{"compound": "Mg2CdZn3S6", "space_group": "P3m1", "method": "HSE", "volume [Å³ per atom]": 17.4}
{"compound": "Na8SF6", "space_group": "R-3", "method": "PET-MAD-S 1.6 (machine-learned potential)", "volume [Å³ per atom]": 15.4}
{"compound": "TaSi", "space_group": "Pnma", "system": "under uniaxial strain of +0.5% in the [001] direction", "method": "r²SCAN+SOC", "volume [Å³ per atom]": 15.2}
{"compound": "Ga7PBi6", "space_group": "I-4m2", "method": "r²SCAN", "theoretical band gap [eV]": 0.00}
{"compound": "CaZrSi2O7", "space_group": "C2", "experimental value": "volume = 12.38 Å³/atom (diffraction)", "method": "r²SCAN", "volume [Å³ per atom]": 12.4}
{"compound": "CsCdGaCl6", "space_group": "P312", "system": "at the lattice parameters of CsPbGaCl6", "method": "N12-SX", "theoretical band gap [eV]": 4.46}
{"compound": "Hf4ZrN4", "space_group": "I4/m", "method": "HSE", "theoretical band gap [eV]": 0.00}
{"compound": "MgZnO2", "space_group": "R-3m", "system": "under uniaxial strain of +1.6% in the [0001] direction", "method": "rigid-ion Morse (force field)", "energy relative to the unstrained cell [meV/atom]": 2.103, "uniaxial stress, positive in tension [GPa]": 4.565}